We ran r²SCAN on orthorhombic CoTaTi (space group Fddd) and found that its magnetisation μ0M is 0.077 T and its P(EF) is 3 %. When Pt6AuZn (space group P4/mmm) is calculated with r²SCAN (remark: metallic, and in good metals electrons carry most of the heat), the bulk modulus divided by modulus of rigidity is 4.21, the compressional wave velocity is 4.00 km/s, the shear wave velocity is 1.70 km/s, the vm is 1.92 km/s, the Debye temperature is 231 K and the minimum lattice thermal conductivity is 0.67 W/(m K). We ran r2SCAN+U+rVV10 shifted to the HSE06 gap on rhombohedral Mn3O8Pt (space group R-3m) and found that its ordinary refractive index at 589 nm is 2.93 and its refractive index nc at 589 nm is 2.27. We ran r2SCAN shifted to the HSE06 gap on tetragonal Cs2F6PdRb (space group I4/mmm) and found that its photon energy hν at the 1 per micron onset of direct absorption is 3.45 eV, its theoretical blueshift of the absorption onset from the bandgap is 0.52 eV, its photon energy hν at the 10 per micron onset of direct absorption is 3.49 eV, its direct contribution to the absorption coefficient at 589 nm is 0.00 per μm and its η_max of an ideal 0.5 μm thick solar cell (direct transitions only) is 0.7 %. When tetragonal AgAl3La (space group I4mm) is calculated with r²SCAN (remark: metallic, and in good metals electrons carry most of the heat), the bulk modulus divided by modulus of rigidity is 1.74, the compressional wave velocity is 5.29 km/s, the shear wave velocity is 3.02 km/s, the vm is 3.35 km/s, the Debye temperature is 361 K and the minimum lattice thermal conductivity is 0.83 W/(m K). We ran r2SCAN+rVV10 on rhombohedral CCsEr6I12 (space group R-3) and found that its ΔE to next VB (same spin) is 0.00 eV. When orthorhombic B3Mo2 (space group Cmcm) is calculated with r²SCAN, the interband part of Im ε(ω) at a photon energy of 3 eV is 13 and the interband part of Im ε(ω) at a photon energy of 5 eV is 12. We ran r2SCAN+rVV10 on triclinic BiCdSb (space group P-1) and found that its Bader volume averaged over Cd sites is 24.0 Å³, its Bader volume averaged over Bi sites is 32.0 Å³ and its Bader volume averaged over Sb sites is 32.8 Å³. When monoclinic AgCaS3Y (space group C2/m) is calculated with r²SCAN, the CBM effective mass is 0.45 mₑ. When orthorhombic Cu2O2Tl (space group Imma) is calculated with r²SCAN, the compression modulus is 62 GPa. We ran r2SCAN shifted to the HSE06 gap on monoclinic AgF6Pd (space group Cc) and found that its theoretical blueshift of the absorption onset from the bandgap is 0.02 eV, its photon energy hν at the 10 per micron onset of direct absorption is 2.49 eV, its direct contribution to the absorption coefficient at 589 nm is 0.00 per μm and its η_max of an ideal 0.5 μm thick solar cell (direct transitions only) is 13.3 %. We ran r²SCAN on orthorhombic S5SnTb2 (space group Pbam) and found that its electron effective mass along the c axis is 0.19 mₑ, its effective electron mass in the b direction is 0.23 mₑ and its electron effective mass along the a axis is 0.51 mₑ. When Hf2Zr3Ga3 (space group P63/mcm) is calculated with r²SCAN, the average partial charge on hafnium by Bader partitioning is 1.04 e, the average partial charge on zirconium by Bader partitioning is 1.12 e and the average partial charge on gallium by Bader partitioning is -1.81 e. We ran r²SCAN on La10Ga3As3 (space group P-62m) and found that its ΘCW is 15 K. We ran r2SCAN+rVV10 on Li2PuSn3Se6 (space group C2/m) and found that its effective electron mass in the b direction is 2.7 mₑ, its electron effective mass at 8° from the normal to the bc plane is 5.1 mₑ and its conduction-band effective mass at 8° from the c axis is 10 mₑ. When monoclinic C6H5Br3Se (space group C2/c) is calculated with r2SCAN+rVV10, the mean atomic volume is 15.7 Å3/atom. Measurements on it find a volume of 15.66 Å³/atom (203 K, diffraction).